In experiments on unstrained HfSe2 (1T, P-3m1), the smallest direct gap is 2.02 eV (reflectivity). According to HSE06@PBE, CdI2-type HfSe2 (under biaxial strain of +3% in the (0001) plane, other dimensions fixed) has a calculated minimum direct band gap of 2.192 eV.
According to PBE+U, FeReVO6 in No. 102 has a mean atomic volume of 11.3 Å3/atom.
According to PBE0, TiSi2GeO8 in P-1 (at 16 GPa) has a calculated energy gap of 4.35 eV.
According to HSE06 hybrid DFT, ordered CuCl0.5Br0.5 in No. 156 has a calculated energy gap of 2.18 eV.
At the DFT (PBE) level, Te in No. 12 (remark: doubtful: the k-mesh, or the interpolation on it, may be too coarse) shows a density of electronic states g(E) within roughly 0.2 eV on either side of the Fermi level of 0.295 states/eV per atom.
According to DFT (PBEsol), ZrWSi2 in Pmmm has a density of electronic states g(E) within roughly 0.2 eV on either side of the Fermi level of 0.553 states/eV per atom and an average electron speed at the Fermi level of 5.434 10⁵ m/s.
According to DFT (PBEsol), PtPdSe4 in No. 14 (biaxial ε∥ = -1%, (010) plane) has a mean atomic volume of 21.5 Å3/atom.
According to PET-OMat-S (machine-learned potential), Ru5Ir in No. 187 has a formation energy from the elements of -0.02 eV/atom.
According to PET-OMAD-S (machine-learned potential), HfTi in C2 has a mean atomic volume of 19.2 Å3/atom.
Measurements on unstrained PbF2 (phase not stated) find a band gap of 5.8 eV (300 K). At the HSE06@PBE level, orthorhombic PbF2 (biaxial ε∥ = -0.5%, (010) plane) shows a calculated energy gap of 5.49 eV.
Measurements on unstrained GeO2 (rutile, P42/mnm) find a highest zone-centre phonon of 870 cm⁻¹ (single crystal, nonpolarized backscattering Raman). At the DFT (PBE) level, tetragonal GeO2 (biaxial ε∥ = +1%, (001) plane) (remark: without LO-TO splitting) shows an ω_max(Γ) of 770 cm-1.
At the DFT (PBEsol) level, ordered Hg0.2Cd0.4Zn0.4S in No. 160 shows a conduction-band effective mass of 0.09 m_e.
In the lab, Ti3Al (P63/mmc) shows a volume of 16.72 Å³/atom (300 K, diffraction). At the DFT (PBE) level, D019 Ti3Al shows a mean atomic volume of 16.7 Å3/atom.
According to r2SCAN meta-GGA, a two-dimensional crystal of ordered MoS0.5Se1.5 has an average nearest-neighbour interatomic distance of 2.468 Å, an out-of-plane distance between the outermost atoms of 3.364 Å, an a-axis lattice constant of 3.285 Å, a b-axis length of 5.685 Å and a mean bond length between the Mo site and its 6 nearest neighbours of 2.501 Å.
At the r2SCAN meta-GGA level, HfMoN2 in No. 187 shows a density of electronic states g(E) within roughly 0.2 eV on either side of the Fermi level of 0.401 states/eV per atom and an average electron speed at the Fermi level of 4.775 10⁵ m/s.
According to r2SCAN meta-GGA, K2WOF4 in Cmcm has a D_calc of 4.292 g/cc, an average nearest-neighbour interatomic distance of 2.155 Å, an a-axis lattice constant of 6.139 Å, a b-axis length of 13.90 Å, a c-axis length of 6.419 Å and a mean first-shell distance at the W site of 1.716 Å.
At the rVV10 level, a two-dimensional crystal of TaSbBr (in the TaAsBr lattice) (remark: doubtful) shows a work function φ of 3.72 eV.
In the lab, CoP (Pnma) shows a density of 6.402 g/cm³ (x-ray). According to r2SCAN meta-GGA, CoP in No. 225 has a D_calc of 6.132 g/cc, an average nearest-neighbour interatomic distance of 2.300 Å, an a-axis lattice constant of 4.601 Å and a shortest interatomic distance involving Co of 2.300 Å.
At the PET-MAD-S 1.6 (machine-learned potential) level, In2Ga2AlAs5 in R3m (remark: without LO-TO splitting) shows an ω_max(Γ) of 370 cm-1.
According to MACE-MPA-0 (machine-learned potential), KInS2 in No. 166 (biaxial ε∥ = +1.5%, (0001) plane) has an E_strained − E_unstrained of 3.472 meV per atom and a mean in-plane normal stress in the tension-positive convention of 1.474 GPa.
At the DFT (PBE) level, ReRu in No. 221 shows a calculated energy gap of 0.00 eV.
According to DFT (PBE), ordered Ge0.25Si0.75 in No. 156 has a conduction-band effective mass of 0.28 m_e.
According to optB88-vdW, CuSb2GaTe5 in No. 156 (under biaxial strain of +3.6% in the (0001) plane, other dimensions fixed) has a density of electronic states g(E) within roughly 0.2 eV on either side of the Fermi level of 0.346 states/eV per atom.
At the PBE+D3(BJ) level, 1T-TiSe2 (under biaxial strain of -2.4% in the (0001) plane, other dimensions fixed) shows a density of electronic states g(E) within roughly 0.2 eV on either side of the Fermi level of 0.329 states/eV per atom, an average electron speed at the Fermi level of 4.711 10⁵ m/s, an E_strained − E_unstrained of 11.70 meV per atom and a mean in-plane normal stress in the tension-positive convention of -3.783 GPa.